First-principles data

La2NiAlO6 (P4/mmm), at 5 GPa by PBE -> volume per atom 11 Å³/atom
3C-SiC, (111) plane strained biaxially by -1% by PET-OMat-S (machine-learned potential) -> volume per atom 10 Å³/atom; vs experiment: unstrained SiC (F-43m): volume 10.35 Å³/atom (diffraction)
rhombohedral Hf2Si3C5 (R3m, #160) by optB88-vdW -> E_f 0.3 eV per atom
W2MoSi6 (Fmmm), +0.8% uniaxial strain along [010] by PBE -> lattice parameter a 4.554 angstrom, b-axis length 7.933 angstrom, lattice constant c 13.67 angstrom, density 8.502 g/cm^3, mean nearest-neighbour distance 2.622 angstrom, minimum first-shell distance around Si 2.618 angstrom
ScMg2Se3F (P-6m2), -3% biaxial strain in the (0001) plane by HSE06 -> calculated minimum direct band gap 2.336 eV
MgHgSeTe (R3m) by PET-OMAD-S (machine-learned potential) -> volume per atom 30 Å³/atom
hexagonal PbMn2P2 (P63/mmc, #194) by rev-vdW-DF2 -> DOS within ~0.2 eV of EF 0.641 states/eV per atom, degree of spin polarisation around EF -35.28 %, max. atomic spin moment ms 2.286 μB
monoclinic Cu7InO4 (C2/m, #12) by MACE-MPA-0 (machine-learned potential) -> Voigt–Reuss–Hill shear modulus 8.02 GPa, Young's modulus (Voigt–Reuss–Hill average) 23.13 GPa, νH 0.441, speed of sound (longitudinal, polycrystalline) 3.575 km/s, transverse wave speed cT in a polycrystalline solid 1.159 km/s, θD from the mean sound velocity 161.3 K
orthorhombic ordered SnS0.5Se0.5 (Amm2, #38) by HSE06@PBE (remark: doubtful) -> calculated minimum direct band gap 1.284 eV
InS, sheet, +1.6% uniaxial strain in its plane, at right angles to a shortest lattice vector, other dimensions held by HSE06 -> calculated minimum direct band gap 2.513 eV
tetragonal AlIn2SbAs2 (I-4m2, #119), (001) plane strained biaxially by -1% by PBE -> elastic strain energy 1.362 meV per atom, average of the two in-plane principal stresses (tension taken as positive) -0.743 GPa
AsPSeTe2 (R3m) by PBE+D3(BJ) (remark: doubtful: the gap is so narrow that the bands may be inverted) -> electron effective mass 0.07 m_0
tetragonal MgSnO2 (P4mm, #99) by rVV10 -> density 4.035 g/cm^3, mean nearest-neighbour distance 2.071 angstrom, lattice parameter a 3.902 angstrom, lattice constant c 4.729 angstrom, mean bond length between the Mg site and its 4 nearest neighbours 2.013 angstrom
InAl3P2As2 (Pmm2), -1.6% uniaxial strain along [100] by GFN1-xTB (tight binding) -> volume per atom 23 Å³/atom
orthorhombic ordered GeSe0.5Te0.5 (Pmn21, #31), +3.38% [001]/[010] shear strain by LDA -> elastic strain energy 1.471 meV per atom, τ 0.580 GPa, reciprocal of the direction-averaged inverse hole effective mass 0.251 m_0
rhombohedral NaSbSeTe (R3m, #160) by PET-MAD-S 1.6 (machine-learned potential) -> volume per atom 29 Å³/atom
trigonal AlGa2As3 (P3m1, #156), using the In2AlAs3 cell parameters by PBE -> mean nearest-neighbour distance 2.609 angstrom, mean bond length between the Ga site and its 4 nearest neighbours 2.617 angstrom
monoclinic Ga3SeS2 (C2/m, #12), ε_biax = +1.6% in the (010) plane, all other strains zero by LDA -> electron effective mass 0.15 m_0
CdI2-type HfSe2, +1.2% [11-20]/[0001] shear strain by rev-vdW-DF2 -> lowest ω_opt(Γ) (< 0 if imaginary) 99.80 cm⁻¹
tetragonal CSi5N8 (I-4, #82) by PBEsol -> volume per atom 9 Å³/atom
tetragonal NbSrO3 (P4/mbm, #127) by LDA -> E_f -3.3 eV per atom
monoclinic Al4GaInN6 (Cm, #8) by PBEsol (remark: doubtful) -> reciprocal of the direction-averaged inverse hole effective mass 0.890 m_0
orthorhombic GaBP2 (I212121, #24) by PBE+D3(BJ) (remark: doubtful: it includes the strain energy of another functional's geometry) -> E_f -0.3 eV per atom
orthorhombic IF3 (Cmc21, #36) by WC -> calculated bandgap 1.8 eV
PtSnSe4, 2D sheet, biaxial strain ε∥ = +2% by PBEsol -> lowest ω_opt(Γ) (< 0 if imaginary) 77.15 cm⁻¹
cubic Al2PtCo (Fm-3m, #225) by EAM (force field) -> lowest ω_opt(Γ) (< 0 if imaginary) 129.0 cm⁻¹
Fe3Pt2 (P4/mmm), spins alternating (110) planes by PBEsol -> volume per atom 13 Å³/atom
cubic LuMg (Pm-3m, #221) by vdW-DF-cx -> DOS within ~0.2 eV of EF 1.137 states/eV per atom, average band velocity magnitude at EF 3.726 10⁵ m/s
rhombohedral Al2O3 (R3m, #160) by PBEsol -> lattice parameter a 3.013 angstrom, lattice constant c 17.29 angstrom, density 3.737 g/cm^3, mean nearest-neighbour distance 1.865 angstrom, minimum first-shell distance around Al 1.740 angstrom, largest Al–ligand distance in the first coordination shell 1.989 angstrom; vs experiment: Al2O3 (phase not stated): density 3.95 g/cm³ (fiber)
monoclinic AlGa2ScO6 (Cm, #8), (100) plane strained biaxially by +1.5% by LAK -> calculated bandgap 3.5 eV
HfVO4 (Cmmm), -1.5% uniaxial strain along [001], other dimensions held by PBE -> mean nearest-neighbour distance 1.961 angstrom, minimum first-shell distance around Hf 2.056 angstrom, largest Hf–ligand distance in the first coordination shell 2.095 angstrom
spinel Ga2CdO4 (Fd-3m, #227), (001) plane strained biaxially by +1% by PBEsol -> density 6.480 g/cm^3, mean nearest-neighbour distance 2.026 angstrom, minimum first-shell distance around Ga 2.006 angstrom, largest Ga–ligand distance in the first coordination shell 2.026 angstrom, strain along the (001) plane normal -1.321 %; vs experiment: unstrained Ga2CdO4 (spinel, Fd-3m): density 6.62 g/cm³ (X-ray density)